Compound	Symmetry	Case	Functional	Remark	Result	experiment
rhombohedral aluminum gallium nitride (Al5Ga2N7)	R3m	-	DFT-LDA	-	hole mass (harmonic mean over directions) 0.800 m_e	-
tetragonal NiO (nickel oxide)	P42/mmc	uniaxially strained by +2% along [100]	r²SCAN	-	energy relative to the unstrained cell 3.212 meV/atom; uniaxial stress, positive in tension 5.251 GPa	-
2H-tungsten diselenide	P63/mmc	-	GW (G0W0@PBE)	doubtful	calculated smallest direct gap 2.848 eV	smallest direct gap 1.69 eV (as the energy of the A exciton, extrapolated to 0 K, by reflectance contrast spectroscopy, on a flake 20 nm thick)
monoclinic CuZr intermetallic	Cm	-	r²SCAN	-	density of states within about 0.2 eV of the Fermi level 0.890 states/eV per atom	-